Calculated properties

- monoclinic AlLaSe2 [P2_1]: HSE atomic volume 24.8 A^3/atom
- monoclinic As2La6PSb3 [C2/m]: HISS atomic volume 31.9 A^3/atom
- tetragonal GeLi2RaSe4 [I-42m], -1.6% isotropic strain within the (001) plane: B3PW91 atomic volume 26.7 A^3/atom
- monoclinic OS5W2 [C2/m]: PET-MAD-S 1.6 (machine-learned potential) (remark: doubtful: it relaxed to a cell whose proportions differ from the given one's by over 8%) atomic volume 25.5 A^3/atom
- tetragonal Cs2I2ORb2 [I4/mmm]: GGA-PBEsol atomic volume 41.7 A^3/atom
- cubic AlMnRh2 [Fm-3m]: GGA-PBEsol atomic volume 13.2 A^3/atom
- rhombohedral PdSr [R-3m]: vdW-DF3-opt2 atomic volume 32.9 A^3/atom
- tetragonal CsHS [I4/m]: GGA-PBEsol atomic volume 24.4 A^3/atom
- hexagonal ordered CaCuP0.5As0.5 [P-6m2]: PET-OMAD-S (machine-learned potential) atomic volume 18.6 A^3/atom
- Bi2O2Se [I4/mmm], +3% biaxial strain in the (110) plane: r²SCAN atomic volume 19.5 A^3/atom; vs observed: unstrained Bi2O2Se (I4/mmm): volume = 18.49 Å³/atom (diffraction)
- B1 HfN, ε_[111] = -2.4%, uniaxial: LAK atomic volume 11.6 A^3/atom; vs observed: unstrained HfN (Fm-3m): volume = 11.53 Å³/atom (diffraction)
- monoclinic ordered Ta0.5Nb0.5 [P2_1/m]: AM05 atomic volume 17.6 A^3/atom